Simulation summary

Task: estimate the revPBE result for PbMgFeH6 in F-43m (at 16 GPa).
Answer: volume 8 Å³/atom

Task: estimate the HSE06 result for ordered K0.4Na0.6Cl in #139.
Answer: theoretical band gap 6.3 eV

Q: What does r²SCAN give for ordered Mg0.5Cd0.5S0.5Se0.5 in #156 (-1.6% biaxial strain in the (10-10) plane)?
A: The energy relative to the unstrained cell is 3.086 meV/atom and the mean in-plane stress, positive in tension is -1.213 GPa.

Q: What does PBE give for TmMn6Sn4Ge2 in #191?
A: The formation energy is -0.2 eV/atom.

Q: What does PBEsol give for Ga4P3N in P-43m?
A: The density is 4.548 g/cm³, the mean distance to the nearest neighbour is 2.154 Å, the lattice constant a is 5.203 Å and the mean distance from the N site to its 4 nearest neighbours is 2.049 Å.

As measured, unstrained CsMn2P2 (I4/mmm) has an ordered moment of 2.94 μB (for Mn, 3.5 K, neutron powder diffraction).
Q: What does LDA give for CsMn2P2 in #139 (-0.8% biaxial strain in the (001) plane)?
A: The density of states within about 0.2 eV of the Fermi level is 0.628 states/eV per atom, the spin polarisation near the Fermi level is -62.83 %, the largest spin moment on one atom is 1.936 μB, the energy relative to the unstrained cell is 0.968 meV/atom and the mean in-plane stress, positive in tension is -1.069 GPa.

Q: What does PBEsol+D3(BJ) give for ordered In0.75Ga0.25Se0.5S0.5 in #156?
A: The theoretical smallest direct gap is 0.482 eV.

Task: estimate the PBEsol result for Mn2Ni4ZnGe in #12 (+2.4% uniaxial strain along [001]).
Answer: longest distance from Mn to its first shell of neighbours 2.685 Å and mean transverse strain -0.866 %

Task: estimate the PBE result for HfSiC2 in #8 (remark: doubtful: it includes the strain energy of another functional's geometry).
Answer: formation energy -0.1 eV/atom

Q: What does PBE give for V6PtPd in #123 (+0.5% biaxial strain in the (001) plane)?
A: The lattice constant a is 4.179 Å, the lattice constant c is 6.387 Å, the density is 9.037 g/cm³, the mean distance to the nearest neighbour is 2.630 Å, the shortest distance from Pd to its first shell of neighbours is 2.630 Å and the longest distance from Pd to its first shell of neighbours is 3.194 Å.

Q: What does PBE give for TiNbN2 in #123 (+1% uniaxial strain along [110])?
A: The density of states within about 0.2 eV of the Fermi level is 0.459 states/eV per atom, the mean Fermi velocity is 7.968 10⁵ m/s, the energy relative to the unstrained cell is 1.723 meV/atom and the uniaxial stress, positive in tension is 5.769 GPa.

Task: estimate the PW91 result for AuIn3 in #12 (remark: doubtful).
Answer: mean Fermi velocity 9.538 10⁵ m/s